| Crystal | Space group | Case | Method | Remark | Volume per atom [Å³/atom] | experimental value |
|---|---|---|---|---|---|---|
| ordered Ir3Si0.5Ge0.5 | I-42m | +2.25% uniaxial strain along [001] | PET-MAD-S 1.6 (machine-learned potential) | - | 14.1 | - |
| ordered Mg0.25Zn0.75S0.5Te0.5 | R3m | - | GGA-PBEsol | - | 24.4 | - |
| AlBiTe2 | C2/c | - | optB88-vdW | - | 32.6 | - |
| CsBrF2 | R-3m | - | MACE-MPA-0 (machine-learned potential) | - | 25.1 | - |
| Pd2RhAl3 | P-3m1 | - | PET-OMAD-S (machine-learned potential) | - | 13.7 | - |
| La4Sc | R-3m | at 1 GPa | r²SCAN | - | 33.1 | - |
| SrCuAgGeS3Se | P1 | at 8 GPa | HSE | doubtful: this method may have relaxed the cell to another structure than the given one | 19.6 | - |
| Zr3PtAl3Si2 | P-62m | - | PET-OMat-S (machine-learned potential) | - | 17.2 | - |
| ordered InAs0.8Sb0.2 | I-4m2 | - | r²SCAN | - | 29.8 | - |
| Y2S3 | Fddd | - | MACE-MPA-0 (machine-learned potential) | - | 26.5 | Y2S3 (P21/m): volume 23.57 Å³/atom (293 K, diffraction) |
| BTe | R3m | - | rev-vdW-DF2 | - | 21.0 | - |
| W2GaC | P63/mmc | at 1.5 GPa | AM05 | - | 12.9 | - |